cubic KCaAs in F-43m; hybrid DFT (HSE06); theoretical E_g (direct) 2.17 eV; crystal density 2.58 g/cm3; formation energy with respect to competing phases 169 meV/atom
KTlTe2 in I4/mcm; HSEsol; theoretical E_g (direct) 1.08 eV; crystal density 6.10 g/cm3; formation energy with respect to competing phases -7 meV/atom
monoclinic CaCd(SeO3)2 in P21/c; hybrid DFT (HSE06); theoretical E_g (direct) 5.39 eV
tetragonal Ra2TeF2 in P4/mmm; r2SCANh; theoretical E_g (direct) 2.79 eV; crystal density 6.99 g/cm3; formation energy with respect to competing phases 38 meV/atom
Janus SnSeS in P3m1; hybrid DFT (HSE06); theoretical E_g (direct) 2.19 eV
orthorhombic FeScO3 in Pnma; r2SCAN+U; theoretical E_g (direct) 2.60 eV
RbPbSb in P63mc; hybrid DFT (HSE06); theoretical E_g (direct) 0.81 eV
orthorhombic IrSBr in Pmmn; hybrid DFT (HSE06); theoretical E_g (direct) 1.14 eV
rhombohedral Cs4AgBiSe in R3m; hybrid DFT (HSE06); theoretical E_g (direct) 1.07 eV
tetragonal LaTaO4 in I41/amd; hybrid DFT (HSE06); theoretical E_g (direct) 6.15 eV
orthorhombic MgBeTe2 in Pna21; hybrid DFT (HSE06); theoretical E_g (direct) 3.25 eV
rhombohedral MgIn2S4 in R-3m; hybrid DFT (HSE06); theoretical E_g (direct) 2.03 eV
tetragonal YTaO4 in I41/amd; DFT-PBE; theoretical E_g (direct) 4.46 eV [observed: YTaO4 (C2/c): optical gap 5.0 eV (single crystal, absorption edge from Tauc plots of polarized transmittance)]
monoclinic Li2Fe3RuO8 in C2/m; r2SCAN+U; theoretical E_g (direct) 0.71 eV
RbPd3AsTe3 in R3m; hybrid DFT (HSE06); theoretical E_g (direct) 0.61 eV
orthorhombic Y4BiO4Br in Imma; hybrid DFT (HSE06); theoretical E_g (direct) 1.88 eV
cubic Na3MoF6 in Fm-3m; r2SCAN+U; theoretical E_g (direct) 3.20 eV
tetragonal TlBiO2 in P4mm; HSE06+D3; theoretical E_g (direct) 2.42 eV; crystal density 9.85 g/cm3; formation energy with respect to competing phases 29 meV/atom
tetragonal ZnTe in P42/mnm; HSEsol; theoretical E_g (direct) 2.33 eV; crystal density 5.44 g/cm3 [observed: ZnTe (F-43m): band gap 2.39 eV (2 K); ZnTe (cubic, F-43m): density 5.51 g/cm³ (298 K)]
trigonal Li2HfF6 in P-31m; hybrid DFT (HSE06); theoretical E_g (direct) 10.05 eV; crystal density 5.08 g/cm3; formation energy with respect to competing phases -25 meV/atom
orthorhombic Cs4Cu2Cd5Se8 in I222; r2SCAN+rVV10; theoretical E_g (direct) 1.04 eV
Ni2CrO5 in I41/amd; r2SCAN+U; theoretical E_g (direct) 0.74 eV
tetragonal NaMoBr4 in I41md; hybrid DFT (HSE06); theoretical E_g (direct) 2.54 eV
NaBa2ZrN3 in P4/nmm, no spin; DFT (r2SCAN); theoretical E_g (direct) 0.52 eV